PdNdP (P63/mmc) / r²SCAN / average volume per atom: 20.2 Å^3/atom; vs observed: volume = 19.54 Å³/atom (293 K, diffraction)